Calculated properties

According to PET-MAD-S 1.6 (machine-learned potential), TiRu2In (space group P4/mmm, no. 123) (remark: without LO-TO splitting) has a top optical phonon of 301 cm-1. According to PBEsol, Si3C (space group R3m) (at 20 GPa) has a volume of 11.9 Å³/atom. At the PBEsol level, zinc-blende AgI (initial space group I-4m2) shows an energy relative to the wurtzite structure of -0.07 meV/atom. At the PBEsol level, Ca2TiSnO6 (space group I4/m, no. 87) (with the lattice vectors of Sr2TiSnO6) shows a mean distance to the nearest neighbour of 2.086 Å and a mean distance from the Ca site to its 12 nearest neighbours of 2.824 Å. According to r²SCAN+rVV10, In2SeS (space group P-6m2, no. 187) has a mean electron mass of 0.15 m_e. According to PBEsol, Ni2O2Se (space group I41md, no. 109) (4.5 GPa) has a net moment of 0.35 μB/atom. According to Tersoff (force field), GeSi4 (space group R3m) (-2.25% uniaxial strain along [11-20]) has an energy relative to the unstrained cell of 4.563 meV/atom and a uniaxial stress, positive in tension of -3.120 GPa. At the r2SCAN level, PdNi3Si4 (space group Pmc21, no. 26) shows a density of states within about 0.4 eV of the Fermi level of 0.262 states/eV per atom. At the WC level, rhombohedral BaTiO3 (space group R3m) (+1.5% biaxial strain in the (0001) plane) shows a volume of 13.2 Å³/atom. When unstrained BaTiO3 (R3m) is measured, the volume is 12.84 Å³/atom (diffraction). According to r2SCAN, SnWO5 (space group Cc, no. 9) (uniaxially strained by -2% along [010]) has a volume of 11.9 Å³/atom. At the PET-OMAD-S (machine-learned potential) level, L12 Pd3Au (space group Pm-3m, no. 221) (ε_biax = +2% in the (110) plane) shows a lowest optical phonon at the zone centre (negative if imaginary) of 120.1 cm⁻¹. At the HSE03 level, MgY4P4O (space group P-43m) shows a computed band gap of 0.47 eV. At the HSE06 level, an ultrathin sheet of GeSb2SeTe3 (-2.4% in-plane biaxial strain) (remark: doubtful: the step to a band edge, which was taken from another method's bands, may not hold here) shows an ionization energy of 4.97 eV. At the PBEsol level, FeSb2 (space group Pnnm, no. 58) (relaxed from Pnn2) (remark: doubtful) shows a density of states within about 0.2 eV of the Fermi level of 0.491 states/eV per atom. At the PBE level, MgHgB4C4 (space group P2/m) (on the lattice of MgCdB4C4) (remark: doubtful) shows a density of states within about 0.2 eV of the Fermi level of 0.077 states/eV per atom. According to PBE, chalcopyrite ZnSiAs2 (space group I-42d) (-3% biaxial strain in the (100) plane) has a hole mass (harmonic mean over directions) of 0.161 m_e.